DFT results

We ran RS-DDH on Sr2Sb2O7 in Imma (-0.8% biaxial strain in the (001) plane) and found that its theoretical smallest direct gap is 4.757 eV.
We ran WC on V₆GaSb in Pm-3 (on the lattice of V6SnSb) and found that its theoretical band gap is 0.00 eV.
We ran r²SCAN on NbRuCo₂ in P4/mmm and found that its volume is 12.7 Å³/atom.
When ScCdAlO₄ in R3m is calculated with HSE12s, the theoretical smallest direct gap is 3.996 eV.
We ran rev-vdW-DF2 on Ag2HgSiSTe3 in Cm and found that its bulk modulus is 31 GPa.
We ran r²SCAN on Sr3Al2MoO9 in P-3m1 and found that its formation energy is -3.07 eV/atom.
When YScF₆ in Fm-3m is calculated with GGA-PBEsol, the shear modulus (Hill average) is 35.32 GPa, the Young's modulus (Hill average) is 93.19 GPa, the elastic constant C11 is 227.5 GPa, the elastic constant C12 is 15.20 GPa and the elastic constant C44 is 13.17 GPa.
When SO₂ in P1 (at 0.5 GPa) is calculated with HSE06+D3, the volume is 18.3 Å³/atom. As measured, SO2 (Aea2) at ambient pressure has a volume of 18.45 Å³/atom (143 K, diffraction).